Calculated properties

## β-GaSe, uniaxial [1-100] strain of +1.5%
PET-OMat-S+D3(BJ) (machine-learned potential) results
mean atomic volume: 24.8 Å3/atom
measured: unstrained GaSe (P63/mmc): volume 24.13 Å³/atom (diffraction)

## Ga₂Al₂N₃As [P3m1, trigonal], (0001) plane strained biaxially by +3%, remaining dimensions unchanged
r2SCAN meta-GGA results
remark: without LO-TO splitting
highest phonon wavenumber at q = 0 (without LO–TO splitting): 690 cm⁻¹

## MgCd₂S₃ [P-3m1, trigonal]
DFT (PBEsol) results
remark: without LO-TO splitting
highest phonon wavenumber at q = 0 (without LO–TO splitting): 315 cm⁻¹

## Rh₂Ru [Immm, orthorhombic]
DFT (PBEsol) results
mean atomic volume: 13.4 Å3/atom

## Rb₃Ag₃Sb₂ [R-3m, rhombohedral], cell parameters taken from Cs₃Ag₃Sb₂
DFT (PBEsol) results
remark: without LO-TO splitting
highest phonon wavenumber at q = 0 (without LO–TO splitting): 193 cm⁻¹

## PbCu2O2 [I41/amd]
r2SCAN+rVV10 results
enthalpy of formation: -0.72 eV per atom

## InGa₃PSb₃ [P3m1, trigonal]
PET-OMat-S (machine-learned potential) results
C44: 18.92 GPa
VRH Poisson's ratio: 0.284
empirically predicted hardness HV: 3.356 GPa
vL (polycrystal): 3.796 km/s
shear sound speed (polycrystalline): 2.086 km/s
Debye temperature derived from elastic moduli: 224.6 K

## RbMgP₃O₆ [R3, rhombohedral]
PBEsol+D3 results
mh* (harmonic average over directions): 2.067 m₀

## CaLa₂Te₃ [P-3m1, trigonal], +3.6% shear deformation between [0001] and [1-100]
AM05 results
density of states within about 0.2 eV of the Fermi energy: 0.436 states/eV per atom
strain energy: 5.877 meV atom⁻¹
stress in shear: 1.600 GPa

## Lu3TlC [Pm-3m], on the lattice of La3TlC
PET-OMAD-S (machine-learned potential) results
frequency of the lowest Γ-point optical mode (negative values denote imaginary frequencies): 25.53 cm⁻¹

## Hg5ZnS2Te4 [P3m1]
PET-OMAD-S (machine-learned potential) results
C44: 11.13 GPa
VRH Poisson's ratio: 0.366
vL (polycrystal): 2.883 km/s
shear sound speed (polycrystalline): 1.324 km/s
Debye temperature derived from elastic moduli: 142.5 K

## Hf2Sn [I4/mcm]
r2SCAN meta-GGA results
mean atomic volume: 22.1 Å3/atom

## CoAg₃C₆P₆ [P-31m, trigonal]
r2SCAN meta-GGA results
remark: doubtful: two programs disagree under PBEsol
lattice constant a: 7.266 Å

## W₄Nb₃ [R-3m, rhombohedral]
DFT (PBEsol) results
density of states within about 0.2 eV of the Fermi energy: 0.475 states/eV per atom
Hill-averaged shear modulus GH: 103.6 GPa
E_Hill: 274.3 GPa
C11: 393.8 GPa
C12: 185.3 GPa
C13: 201.2 GPa

## Li₂GaBO₄ [I-4, tetragonal]
MACE-MPA-0 (machine-learned potential) results
bulk modulus B: 111 GPa

## stannite Cu₂ZnSiTe₄, at a pressure of 1.5 GPa
DD-RSH-CAM results
calculated lowest direct bandgap: 1.353 eV
measured: Cu2ZnSiTe4 (tetragonal, I-42m) at ambient pressure: band gap 1.47 eV